Computed values

[DFT-r2SCAN] β-Sn (I41/amd), +1.6% biaxial strain in the (100) plane: volume = 27.9 Å³/atom [measured: unstrained Sn (I41/amd): volume = 27.05 Å³/atom (diffraction)]
[WC] intermetallic Ag₃Sn₄ (R3̄m, #166): volume = 23.8 Å³/atom
[DFT-r2SCAN] intermetallic LaAu₂ZnGa₂ (P3̄m1, #164): volume = 20.0 Å³/atom
[DFT-HSE06] monoclinic Cu2SiS3 (Cc): volume = 17.8 Å³/atom
[DFT-HSE06] titanium chromium carbide (Ti₄CrC₄) (I4/m, #87): volume = 11.0 Å³/atom
[MACE-MPA-0 (machine-learned potential)] scandium hafnium sulfide (Sc₂HfS₄) (Cmmm, #65): volume = 19.7 Å³/atom
[DFT-r2SCAN] L10 FePt (P4/mmm): volume = 14.0 Å³/atom [measured: volume = 13.70 Å³/atom (diffraction)]
[PET-OMAD-S (machine-learned potential)] β-PbO2 (P42/mnm), +2.4% biaxial strain in the (100) plane: volume = 14.4 Å³/atom [measured: unstrained PbO2 (P42/mnm): volume = 13.87 Å³/atom (diffraction)]